Simulation summary

compound & symmetry & case & functional & volume [Å³/atom] & measured \\
\hline
ordered Al0.5Ga1.5Se2Te & Cm & - & DFT-HSE06 & 28 & - \\
O6PbRaSe & P312 & - & DFT-r2SCAN & 16 & - \\
quartz (O2Si) & P3_221 & - & PBEsol+D3 & 12 & volume = 12.56 Å³/atom (298 K, diffraction) \\
AgCd2InO4 & I-42m & - & DFT (LDA) & 15 & - \\
Al2GaPt9 & P-3m1 & - & DFT-HSE06 & 15 & - \\
HgNa2Se4Si & I-42m & - & r2SCAN+D3(BJ)-ATM & 28 & - \\
NbRuNiAl & P4mm & - & DFT-PBEsol & 14 & - \\
IrPt2 & Immm & - & PET-OMat-S (machine-learned potential) & 15 & - \\
HfSnSSe3 & P3m1 & at 4 GPa & HSE06+D3 & 22 & - \\
Cu2Ga2STe3 & C2 & - & DFT (LDA) & 24 & - \\
ordered In0.75Ga0.25Te0.5Se0.25S0.25 & Cm & - & DFT (LDA) & 30 & - \\
BiO2S2Sb & Cmcm & - & SOGGA & 18 & - \\
PtRu2Sc3 & Cmmm & - & PET-OMat-S (machine-learned potential) & 17 & - \\
IrPdCuGa & F-43m & - & rev-vdW-DF2 & 14 & - \\
ordered Zr0.5Ti0.5PtSi & P-4m2 & biaxially strained by -2.4% in the (100) plane & DFT-r2SCAN & 17 & - \\
AsNO & Cc & - & DFT-PBEsol & 15 & - \\
Cu2RbS4V & Ama2 & - & DFT-PBEsol & 22 & volume = 22.71 Å³/atom (293 K, diffraction) \\
Al2CuTa & P4/mmm & - & SCAN & 14 & - \\
AgLu2AsSe2 & I-4m2 & - & DFT-HSE06 & 30 & - \\
TaNbMn & Ima2 & - & r2SCAN+rVV10 & 16 & - \\
PtSi3Sr & I4mm & pressurized to 5 GPa & BEEF-vdW & 18 & - \\
rock salt NZr & Fm-3m & - & AM05 & 12 & volume = 11.99 Å³/atom (diffraction) \\
ordered Ge0.5Si3.5C & R3m & pressurized to 6 GPa & DFT-PBEsol & 15 & - \\
CaRuZn2 & P4/mmm & - & WC & 17 & - \\